Calculated properties

PBEsol+D3(BJ) gives KLaZr<sub>2</sub>O<sub>6</sub> (No. 121) (at 4.5 GPa) a mean atomic volume of 13.1 A^3/atom.
PBE+U gives Zn<sub>6</sub>MnO<sub>8</sub> (No. 225) a mean atomic volume of 10.2 A^3/atom.
AM05 predicts that CsCl-type LiMg has a mean atomic volume of 20.0 A^3/atom.
PET-MAD-S 1.6 (machine-learned potential) predicts that MgZn<sub>3</sub>O<sub>4</sub> (No. 156) (-1% uniaxial strain along [0001]) has a mean atomic volume of 11.8 A^3/atom.
PET-MAD-S 1.6 (machine-learned potential) gives Cd<sub>8</sub>S<sub>5</sub>Se<sub>3</sub> (No. 6) (-0.5% uniaxial strain along [001]) a mean atomic volume of 26.5 A^3/atom.
DFT (PBEsol) predicts that Cu<sub>6</sub>NBr<sub>3</sub> (No. 225) has a mean atomic volume of 16.5 A^3/atom.
PET-MAD-S 1.6 (machine-learned potential) gives bcc potassium a mean atomic volume of 75.4 A^3/atom. As measured, it has a volume of 72.23 Å³/atom (78 K, diffraction).
PET-MAD-S 1.6 (machine-learned potential) gives Ca<sub>3</sub>SiGe<sub>5</sub> (No. 146) (-1.6% biaxial strain in the (0001) plane) a mean atomic volume of 22.3 A^3/atom.
RPBE predicts that silicon-II has a mean atomic volume of 15.5 A^3/atom. When Si (Fd-3m) is measured, the volume is 20.02 Å³/atom (300 K, diffraction).
DFT (PBE) gives Pb<sub>2</sub>Ge<sub>2</sub>C (No. 8) a mean atomic volume of 24.0 A^3/atom.
CHGNet 0.3.0 (machine-learned potential) predicts that Fe<sub>5</sub>Co<sub>2</sub>MnNi<sub>2</sub> (No. 123) (-2% uniaxial strain along [100]) has a mean atomic volume of 11.3 A^3/atom.
DFT (PBEsol) gives K<sub>2</sub>BiNbO<sub>6</sub> (No. 225) a mean atomic volume of 13.5 A^3/atom.